Computed values

When trigonal Ga2AlPAs2 (P3m1, no. 156) is calculated with HSE06, the computed E_gap is 1.9 eV.
When cubic CrFeCoSi (F-43m, no. 216) (under 10 GPa) is calculated with GGA-PBE, the V/N is 11 Å3/atom.
When trigonal SnSi4C5 (P3m1, no. 156) is calculated with GGA-PBE, the enthalpy of formation is 0.1 eV atom⁻¹.
When orthorhombic MgPb2S2Se (Imm2, no. 44) is calculated with GGA-PBEsol (remark: doubtful), the hole effective mass (harmonic mean over directions) is 0.347 m_0.
We ran PET-OMat-S (machine-learned potential) on rhombohedral Co3PdPt3 (R3, no. 146) and found that its V/N is 14 Å3/atom.
When 10H-ZnS (P63mc) (+1.6% biaxial strain in the (10-10) plane, other dimensions held) is calculated with GGA-PBEsol, the ⟨d_NN⟩ is 2.341 Å, the min. Zn–1NN distance is 2.340 Å and the longest Zn bond length in the first coordination shell is 2.352 Å.
We ran r²SCAN on MgPd6Au (P4/mmm) and found that its enthalpy of formation is -0.3 eV atom⁻¹.
When hexagonal Li6CSe (P-6m2, no. 187) (under 12 GPa) is calculated with GGA-PBE, the DOS within ~0.2 eV of E_F is 0.102 states/eV per atom.
We ran GGA-PBE on orthorhombic HfGe2SiO8 (Immm, no. 71) and found that its V/N is 10 Å3/atom.
When SrGdBi3 (Pnna) is calculated with PBE+U, the maximum site-projected spin moment is 6.940 μ_B.
We ran rVV10 on an isolated sheet of GeSb2Se2Te2 (-0.75% uniaxial strain along the shortest lattice vector) and found that its lowest zone-center optical phonon frequency (negative if imaginary) is 28.36 cm-1.
When Cd3S2Se (I-4m2) is calculated with Stillinger-Weber (force field), the lowest zone-center optical phonon frequency (negative if imaginary) is 95.49 cm-1.
In experiments on Mo (Im-3m) at ambient pressure, the volume is 15.57 Å³/atom (diffraction). We ran CHGNet 0.3.0 (machine-learned potential) on cubic Mo (Im-3m, no. 229) (under 12 GPa) and found that its V/N is 15 Å3/atom.
Measurements on HfO2 (orthorhombic ferroelectric, Pca21) find a static permittivity of 30 (approximate value, polycrystalline film). When HfO2 (Pca21) is calculated with GGA-PBE, the static dielectric constant is 23.
When cubic MoNiSi (F-43m, no. 216) is calculated with GGA-PBEsol, the mass density is 7.123 g/cm³, the ⟨d_NN⟩ is 2.401 Å, the unit cell dimension a is 5.544 Å and the average distance from the Ni site to its 8 nearest neighbors is 2.401 Å.
When cubic CuFe2O4 (Fd-3m, no. 227) is calculated with PET-OMat-S (machine-learned potential), the V/N is 11 Å3/atom.